BaGe<sub>3</sub>S<sub>4</sub> (Cmmm)
functional: r²SCAN
volume per atom: 23.1 Å^3/atom

ZrCrN2 (P-6)
functional: TPSS
volume per atom: 10.9 Å^3/atom

Ni<sub>14</sub>MoV (Imm2)
functional: r²SCAN
volume per atom: 10.8 Å^3/atom

SnW<sub>2</sub>Se<sub>4</sub>Te<sub>2</sub> (P3m1)
functional: rVV10
volume per atom: 25.1 Å^3/atom

DyPo (R-3m)
functional: PBEsol
volume per atom: 32.0 Å^3/atom
observed: DyPo (Fm-3m): volume 29.99 Å³/atom (diffraction)

AlNi<sub>7</sub> (I4/mmm)
functional: HSE06
remark: doubtful
volume per atom: 11.0 Å^3/atom

UAsTe (I4/mmm)
functional: PET-OMat-S (machine-learned potential)
volume per atom: 24.9 Å^3/atom
observed: volume 24.79 Å³/atom (diffraction)

SnCd<sub>2</sub>Pb<sub>2</sub>S<sub>5</sub> (I4mm), ε<sub>biax</sub> = -1% in the (110) plane
functional: GAM
volume per atom: 26.0 Å^3/atom